Computed values

[HISS+SOC] ordered Ga0.75Al0.25P0.25As0.75(11-20) (P3m1, No. 156), 9.9 Å thin film: ionization potential (IP) = 5.87 eV
[PET-OMAD-S (machine-learned potential)] BaSrAgB2S6 (Cm, No. 8): V/N = 21.5 Å3/atom
[r2SCAN+D3(BJ)] hexagonal GaTe (P63/mmc), Au substituting for Te, 1 in 16: calculated HOMO-LUMO gap = 0.000 eV
[DFT-LDA] Y2RuPt3Ga4 (P-4m2, No. 115), neutral Ru on the Pt site (5-fold site), 40-atom supercell, referenced to the pure elements (remark: doubtful: it includes the strain energy of another functional's geometry): formation energy E_f = 1.62 eV
[SG4] Mg4IrPtAl2 (P-6m2), (11-20) surface, 10.8 Å film (remark: doubtful: it includes the strain energy of another functional's geometry): surface energy per unit area = 1.49 J/m²
[hybrid DFT (HSE06)] Cs2GeF2Cl4 (I4/mmm): a-axis lattice constant = 7.224 Å, lattice parameter c = 10.29 Å, crystallographic density Dx = 3.204 g/cm³, average distance from each atom to its closest neighbor = 2.431 Å, smallest interatomic separation = 1.794 Å
[DFT (PBEsol)] stannite Cu2CdSnSe4 (I-42m), Bi substituting for Sn, 1 in 4: substitution energy E_sub = 0.96 eV
[BLYP] RhSbO4(010) (P21/c, No. 14), 6.9 Å thin film (remark: doubtful: it includes the strain energy of another functional's geometry): surface energy per unit area = 0.93 J/m²
[hybrid DFT (HSE06)] PbSnTe2 (R-3m), (11-20) surface, 9.0 Å film: calculated bandgap = 1.08 eV
[vdW-DF-C09] Ru3ZnSi2(101) (P4/mmm, No. 123), 11.1 Å thin film (remark: doubtful): electronic density of states near the Fermi level (within about 0.2 eV) = 0.650 states/eV per atom
[SevenNet-l3i5 (machine-learned potential)] GeSe2 (I-42d, No. 122), Sn replacing Se, on 1 of 32 sublattice sites: substitution energy E_sub = 0.47 eV
[PET-OMAD-S (machine-learned potential)] SrCu2SiS4(100) (I-42m, No. 121), 6.1 Å thin film: surface energy per unit area = 0.35 J/m²
[TASK] CrAl(110) (Imma, No. 74), 3.7 Å thin film: calculated bandgap = 0.00 eV
[DFT (r2SCAN)] ordered In0.75Al0.25As0.5Sb0.5 (P1, No. 1), neutral In vacancy (site 1 of 3), 32-atom supercell: average displacement of first-nearest-neighbor atoms away from the defect site = -0.357 Å, largest atomic shift in the host crystal = 0.489 Å
[BLYP] rocksaline MgMoN2, Ge replacing Mo, with 25% germanium: calculated largest energy gap near the Fermi level = 0.661 eV, calculated HOMO-LUMO gap = 0.661 eV
[r2SCAN+rVV10] MnNi2Zn(110) (Fm-3m, No. 225), 6.0 Å thin film (remark: doubtful): spin polarization ratio near the Fermi energy = -35.80 %
[DFT (PBEsol)] ordered LaAs0.5Sb0.125P0.375 (I4/mmm, No. 139): V/N = 28.4 Å3/atom
[DFT (r2SCAN)] NiFe (I41/amd, No. 141): V/N = 11.3 Å3/atom [observed: NiFe (P4/mmm): volume = 11.49 Å³/atom (diffraction)]
[hybrid DFT (HSE06)] Sc3Sb2Te, (010) film, approximately 12 Å thick, {110} in cubic notation, with bismuth replacing the outermost antimony: electronic density of states near the Fermi level (within about 0.2 eV) = 0.491 states/eV per atom
[DFT (r2SCAN)] Hf2Te (C2/m), (100) surface, 22.6 Å film: electronic density of states near the Fermi level (within about 0.2 eV) = 0.656 states/eV per atom
[DFT (r2SCAN)] NbWMoCo5 (Amm2, No. 38), neutral Nb vacancy, 32-atom supercell: electronic density of states near the Fermi level (within about 0.4 eV) = 0.910 states/eV per atom, spin polarization ratio near the Fermi energy = -23.55 %, total spin moment per cell = 20.54 μB, max. atomic spin moment ms = 1.623 μB
[HISS] Bi5Sb7, (010) film, film thickness ca. 13 Å, Miller–Bravais indices {11-20} in the hexagonal parent, Sn substitution at the outermost Sb positions: calculated bandgap = 0.00 eV
[BEEF-vdW] Co2PtNi8(001) (C2/m, No. 12), 10.7 Å thin film: electronic density of states near the Fermi level (within about 0.2 eV) = 1.280 states/eV per atom, spin polarization ratio near the Fermi energy = -74.74 %, max. atomic spin moment ms = 1.960 μB
[r2SCAN+D3(BJ)-ATM] Ti4InSbN2(11-20) (P-6m2, No. 187), 4.7 Å thin film: electronic density of states near the Fermi level (within about 0.2 eV) = 0.557 states/eV per atom